Task: estimate the B3LYP result for Na₂Ta₄O₁₁ (R-3c) (structure relaxed at the r²SCAN level).
Answer: calculated Eg^dir 5.48 eV
As measured, it has a smallest direct gap of 4.5 eV (powder, UV-vis diffuse reflectance).